Calculated properties

[DFT (r2SCAN)] RbPtF6 (No. 166): density = 5.122 g/cm³, mean distance to the nearest neighbour = 2.032 Å, lattice constant a = 7.682 Å, lattice constant c = 7.508 Å, mean distance from the Pt site to its 6 nearest neighbours = 1.908 Å
[HSE06+D3(BJ)] IrSnTe4 (No. 10): theoretical band gap = 0.0 eV
[HISS] Ag2AuSb4 (No. 12), +1% biaxial strain in the (001) plane, other dimensions held: theoretical band gap = 0.0 eV
[EAM (force field)] Ti2CuAl (No. 11), +1.2% uniaxial strain along [100] (remark: doubtful: it relaxed to a cell whose proportions differ from the given one's by over 8%): energy relative to the unstrained cell = 0.211 meV/atom, uniaxial stress, positive in tension = 0.326 GPa
[v2-sregTM] Th4N2Bi2SO (No. 21): theoretical band gap = 0.3 eV
[DFT-PBEsol] Pt5Ag3 (Amm2), -1% biaxial strain in the (001) plane: volume = 15 Å³/atom
[DFT (r2SCAN)] Mo4WAl (C2/m), +2% biaxial strain in the (001) plane: lattice constant a = 10.09 Å, lattice constant b = 3.208 Å, lattice constant c = 6.244 Å, density = 10.37 g/cm³, mean distance to the nearest neighbour = 2.691 Å, shortest distance from Mo to its first shell of neighbours = 2.662 Å
[DFT (r2SCAN)] YPdGa (No. 189), -1.6% biaxial strain in the (0001) plane: mean in-plane stress, positive in tension = -2.373 GPa
[DFT (LDA)] TiRh (No. 123), -1.5% uniaxial strain along [001]: mean Fermi velocity = 3.528 10⁵ m/s, energy relative to the unstrained cell = 1.441 meV/atom, uniaxial stress, positive in tension = -2.164 GPa
[hybrid DFT (HSE06)] K2PbCd2Te4 (No. 12), +1% uniaxial strain along [100]: theoretical smallest direct gap = 1.935 eV, energy relative to the unstrained cell = 0.333 meV/atom, uniaxial stress, positive in tension = 0.358 GPa
[TM] ordered Ta2.5Nb0.5CAs (No. 38) (remark: doubtful): density of states within about 0.2 eV of the Fermi level = 0.482 states/eV per atom
[DFT (r2SCAN)] Sc2InSe (No. 160): formation energy = -1.1 eV/atom
[MACE-MPA-0 (machine-learned potential)] Ti2FeIr2CoAl2 (P-4m2): bulk modulus = 210 GPa
[PET-OMat-S (machine-learned potential)] Ir2RhAl4 (No. 166): volume = 15 Å³/atom
[DFT-PBEsol] Eu2O2Se (No. 164), +4.5% uniaxial strain along [11-20]: lattice constant a = 3.857 Å, lattice constant c = 6.878 Å, density = 7.540 g/cm³, mean distance to the nearest neighbour = 2.435 Å, shortest distance from Se to its first shell of neighbours = 2.989 Å, longest distance from Se to its first shell of neighbours = 3.049 Å; vs experiment: unstrained Eu2O2Se (P-3m1): a = 3.902 Å (single crystal, 100 K, single-crystal X-ray diffraction)
[DFT-PBEsol] wollastonite-type calcium metagermanate, +0.8% biaxial strain in the (001) plane: theoretical smallest direct gap = 3.610 eV